DFT results

DFT-HSE06 predicts that ScRh4In3 in R-3m has a DOS within ~0.2 eV of EF of 0.288 states/eV per atom, a polycrystalline shear modulus in the Voigt-Reuss-Hill approximation of 73.61 GPa, a Hill Young's modulus EH of 192.9 GPa, an elastic modulus C11 of 276.3 GPa, an elastic modulus C12 of 123.0 GPa and an elastic modulus C13 of 106.3 GPa. HISS gives tetragonal titanium cobalt nickel germanide TiCoNi2Ge2 in P4mm (using the TiPdNi2Ge2 cell parameters) a DOS within ~0.2 eV of EF of 0.288 states/eV per atom, a spin polarisation of the electronic states near the Fermi level of -26.90 % and a max. atomic spin moment ms of 2.457 μB. DFT-HSE06 gives tetragonal ferrous fluoride in I4/mmm a mean atomic volume of 10.9 Å³/atom. In experiments on FeF2 (P42/mnm), the volume is 12.17 Å³/atom (diffraction). SCAN predicts that tetragonal gallium aluminum arsenide Ga4AlAs5 in I-4 (biaxially strained by +0.5% in the (001) plane) has a hole effective mass (harmonic mean over directions) of 0.152 mₑ, an E_strained − E_unstrained of 0.411 meV/atom and a mean biaxial stress (tension positive) of 0.599 GPa. MS-B86bl gives Ta2Pd4Hg3 in C2/m a DOS within ~0.2 eV of EF of 0.592 states/eV per atom. vdW-DF2 predicts that hexagonal scandium zirconium manganese antimonide Sc3Zr3MnSb2 in P-62m (at 3 gigapascals) has a DOS within ~0.2 eV of EF of 1.280 states/eV per atom. rSCAN predicts that CsRbAgP in P21/m (remark: doubtful: it includes the strain energy of another functional's geometry) has an E_form of -0.37 eV per atom. DFT-PBEsol gives cubic titanium iron germanide TiFe2Ge in Fm-3m (using the HfFe2Ge cell parameters) (remark: doubtful: differences from other cells or methods may come from unequal k-meshes, smearings or other settings) a bulk modulus K of 146 GPa. DFT-PBE predicts that hexagonal thulium iron aluminum germanide TmFe2Al6Ge3 in P6/mmm has an E_form of -0.21 eV per atom. HSE12s predicts that orthorhombic Mg4SSe2Te in C222 (under uniaxial strain of +1.6% in the [001] direction, other dimensions fixed) has a computed bandgap of 3.17 eV. r²SCAN+rVV10 predicts that monoclinic tungsten vanadium selenide W2VSe6 in C2/m (remark: doubtful: it includes the strain energy of another functional's geometry) has an E_form of -0.58 eV per atom. DFT-HSE06 predicts that tetragonal neptunium nickel silicide NpNi2Si2 in I4/mmm has a magnetic moment of 0.00 μB/atom. DFT-r2SCAN gives tetragonal ScTiCo2 intermetallic in P4/mmm a magnetic moment of 0.28 μB/atom. r²SCAN+rVV10+SOC predicts that AlOBr in Pmmn has a mean atomic volume of 16.4 Å³/atom. PET-OMAD-S (machine-learned potential) gives tetragonal Al2TeS in P4/mmm a mean atomic volume of 20.9 Å³/atom. DFT-PBEsol gives trigonal rubidium iron gallium fluoride RbFeGaF6 in P312 (+1.2% shear deformation between [0001] and [1-100]) (remark: doubtful: the cells may differ in a second way, such as a distortion that only some of them made, so their differences needn't come from the stated change) an E_strained − E_unstrained of 0.067 meV/atom. DFT-PBEsol predicts that Sn3CdS4 in P-43m (remark: without LO-TO splitting) has a highest Γ-point phonon frequency of 250 cm⁻¹. Stillinger-Weber (force field) gives monoclinic Hg5S3Se2 in Cm a lowest Γ-point phonon frequency excluding acoustic modes (imaginary reported as negative) of 51.36 cm⁻¹. DFT-r2SCAN predicts that In2Ga2AsSb3 in R-3m has a length of lattice vector a of 4.069 Å, a lattice parameter c of 41.24 Å, a D_calc of 6.819 g/cc, an avg. NN distance rNN of 2.832 Å, a distance from indium to the closest atom in its first coordination shell of 2.828 Å and a maximum first-shell In–neighbour separation r_max of 3.106 Å. DD-RSH-CAM predicts that monoclinic Mg6Te5Se in C2/m has a computed min. direct gap of 1.180 eV. rSCAN predicts that rhombohedral Pb3HgS3Se in R3m (remark: doubtful: the k-points may have missed a band edge, or a crossing of bands) has a me* of 0.24 mₑ. DFT (LDA) gives trigonal titanium rhenium selenide TiReSe4 in P-3m1 (remark: doubtful: it includes the strain energy of another functional's geometry) an E_form of -0.56 eV per atom. DFT-r2SCAN gives hexagonal SrLiBi intermetallic in P-6m2 a bulk modulus K of 30 GPa. HSE06+D3 gives orthorhombic C4H10N2O2 in Pnma a length of lattice vector a of 9.360 Å, a lattice parameter b of 9.255 Å, a lattice parameter c of 7.810 Å, a D_calc of 1.160 g/cc, an avg. NN distance rNN of 1.111 Å and a distance from oxygen to the closest atom in its first coordination shell of 1.262 Å. When it is measured, a = 10.051, b = 9.213, c = 7.795 Å (293 K, diffraction, on the paper's own axes).